DFT-PBEsol run on GaBP2 (space group P-4m2) finished: ρ = 3.824 g/cc, mean nearest-neighbor separation = 2.130 Å, a = 3.479 Å, c-axis lattice parameter = 10.22 Å, average distance from the B site to its 4 nearest neighbors = 2.045 Å
DFT-r2SCAN run on LuVS4 (space group I4_1/amd) finished: ρ = 4.230 g/cc, mean nearest-neighbor separation = 2.235 Å, a = 8.794 Å, c-axis lattice parameter = 7.191 Å, mean distance between the S site and its first-shell neighbors = 2.130 Å
DFT-PBEsol run on VNbN2 (space group P-6m2) finished: ρ = 7.466 g/cc, mean nearest-neighbor separation = 2.109 Å, a = 2.837 Å, c-axis lattice parameter = 5.485 Å, average distance from the V site to its 6 nearest neighbors = 2.081 Å
DFT-PBEsol run on diamond cubic Si (space group Fd-3m) finished: ρ = 2.327 g/cc, mean nearest-neighbor separation = 2.352 Å, a = 5.432 Å, average distance from the Si site to its 4 nearest neighbors = 2.352 Å [observed: density 2.33 g/cm³ (bulk), a = 5.431 Å (diamond cubic, 300 K)]
DFT-PBEsol run on Ta2MoCN2 (space group Amm2) finished: ρ = 12.33 g/cc, mean nearest-neighbor separation = 2.052 Å, a = 2.875 Å, cell parameter along the b axis = 9.088 Å, c-axis lattice parameter = 5.132 Å, average distance from the Mo site to its 3 nearest neighbors = 2.002 Å
DFT-PBEsol run on beta-lithium antimonide, +0.8% [110] uniaxial strain finished: ρ = 3.445 g/cc, mean nearest-neighbor separation = 2.811 Å, shortest bond length from Sb to its first coordination sphere = 2.810 Å, distance from antimony to the furthest atom in its first coordination sphere = 2.821 Å, mean lateral strain ε_lat = -0.147 % [observed: unstrained Li3Sb (β, Fm-3m): density 3.29 g/cm³]
DFT-PBEsol run on Cs2PdC2 (space group P-3m1) finished: ρ = 4.639 g/cc, mean nearest-neighbor separation = 2.216 Å, a = 5.589 Å, c-axis lattice parameter = 5.243 Å, average distance from the Cs site to its 12 nearest neighbors = 3.631 Å [observed: a = 5.624, c = 5.298 Å (diffraction)]
DFT-PBEsol run on rock-salt ScAs (space group Fm-3m) finished: ρ = 5.029 g/cc, mean nearest-neighbor separation = 2.705 Å, a = 5.410 Å, average distance from the As site to its 6 nearest neighbors = 2.705 Å [observed: a = 5.487 Å (NaCl type)]
DFT-PBEsol run on AuIn2 (space group Fm-3m), -1% biaxial strain in the (001) plane finished: ρ = 10.23 g/cc, mean nearest-neighbor separation = 2.823 Å, shortest bond length from Au to its first coordination sphere = 2.823 Å, distance from gold to the furthest atom in its first coordination sphere = 2.823 Å, strain perpendicular to the (001) plane = 1.339 % [observed: unstrained AuIn2 (Fm-3m): density 10.3 g/cm³]
DFT-PBEsol run on B2 RuTi finished: ρ = 8.755 g/cc, mean nearest-neighbor separation = 2.638 Å, a = 3.046 Å, average distance from the Ti site to its 8 nearest neighbors = 2.638 Å [observed: a = 3.07 Å (B2)]
DFT-PBEsol run on TaNb2B6 (space group R-3m) finished: ρ = 8.771 g/cc, mean nearest-neighbor separation = 1.998 Å, a = 5.355 Å, c-axis lattice parameter = 9.872 Å, average distance from Ta to its 12 nearest neighbors = 2.427 Å, average distance from Nb to its 12 nearest neighbors = 2.428 Å
DFT-PBEsol run on MgCd5 (space group P-62m) finished: ρ = 7.859 g/cc, mean nearest-neighbor separation = 3.003 Å, a = 5.204 Å, c-axis lattice parameter = 5.283 Å, average distance from Cd to its 12 nearest neighbors = 3.082 Å, average distance from Mg to its 12 nearest neighbors = 3.084 Å
DFT-PBEsol run on iridium oxide (space group P4_2/mnm) finished: ρ = 11.70 g/cc, mean nearest-neighbor separation = 1.959 Å, a = 4.485 Å, c-axis lattice parameter = 3.165 Å, average distance from the Ir site to its 6 nearest neighbors = 1.982 Å [observed: density 11.7 g/cm³ (tetragonal, 298 K), a = 4.49, c = 3.14 Å (rutile)]
DFT-PBEsol run on HfNb3N4 (space group P-6m2) finished: ρ = 9.996 g/cc, mean nearest-neighbor separation = 2.196 Å, a = 2.991 Å, c-axis lattice parameter = 11.00 Å, average distance from the Nb site to its 6 nearest neighbors = 2.198 Å
DFT-PBEsol run on RbLaO2 (space group R-3m) finished: ρ = 5.510 g/cc, mean nearest-neighbor separation = 2.578 Å, a = 3.714 Å, c-axis lattice parameter = 19.41 Å, average distance from the O site to its 3 nearest neighbors = 2.447 Å [observed: a = 3.739, c = 19.64 Å (diffraction)]
DFT-r2SCAN run on VNb2CN2 (space group I4/mmm) finished: ρ = 7.359 g/cc, mean nearest-neighbor separation = 2.096 Å, a = 3.058 Å, c-axis lattice parameter = 13.36 Å, average distance from the V site to its 6 nearest neighbors = 2.183 Å
DFT-PBEsol run on gold, -1% biaxial strain parallel to (001) finished: ρ = 19.27 g/cc, mean nearest-neighbor separation = 2.858 Å, shortest bond length from Au to its first coordination sphere = 2.858 Å, distance from gold to the furthest atom in its first coordination sphere = 2.899 Å, strain perpendicular to the (001) plane = 1.825 % [observed: unstrained Au (fc cubic, Fm-3m): density 19.3 g/cm³ (293 K)]
DFT-PBEsol run on fluorite-type platinum dialuminide finished: ρ = 8.067 g/cc, mean nearest-neighbor separation = 2.553 Å, a = 5.897 Å, average distance from the Pt site to its 8 nearest neighbors = 2.553 Å [observed: density 7.963 g/cm³ (X-ray), a = 5.922 Å (cubic)]
DFT-PBEsol run on half-Heusler TiCoSb (space group F-43m), +2.4% biaxial strain in the (001) plane finished: ρ = 7.460 g/cc, mean nearest-neighbor separation = 2.548 Å, shortest bond length from Sb to its first coordination sphere = 2.548 Å, distance from antimony to the furthest atom in its first coordination sphere = 2.548 Å, strain perpendicular to the (001) plane = -1.428 %
DFT-PBEsol run on cubic calcium fluoride finished: ρ = 3.245 g/cc, mean nearest-neighbor separation = 2.350 Å, a = 5.426 Å, average distance from the Ca site to its 8 nearest neighbors = 2.350 Å [observed: density 3.18 g/cm³ (CaF2 type), a = 5.462 Å (X-ray powder diffraction standard)]
DFT-PBEsol run on smithsonite (ZnCO3) (space group R-3c) finished: ρ = 4.455 g/cc, mean nearest-neighbor separation = 1.456 Å, a = 4.665 Å, c-axis lattice parameter = 14.88 Å, average distance from Zn to its 6 nearest neighbors = 2.105 Å [observed: density 4.35 g/cm³ (smithsonite, mean specific gravity of gem material), a = 4.66, c = 15.02 Å (smithsonite)]
DFT-PBEsol run on bcc sodium, relaxed from bcc finished: ρ = 1.076 g/cc [observed: density 0.971 g/cm³ (at STP)]
DFT-PBEsol run on Sr4SeO3 (space group Pm-3m) finished: ρ = 4.744 g/cc, mean nearest-neighbor separation = 2.754 Å, a = 5.508 Å, average distance from O to its 6 nearest neighbors = 2.754 Å, average distance from Se to its 6 nearest neighbors = 2.754 Å
DFT-PBEsol run on niobium phosphide (space group P-6m2) finished: ρ = 6.609 g/cc, mean nearest-neighbor separation = 2.523 Å, a = 3.290 Å, c-axis lattice parameter = 3.320 Å, average distance from the Nb site to its 6 nearest neighbors = 2.523 Å [observed: NbP (β, I41md): density 6.54 g/cm³ (X-ray)]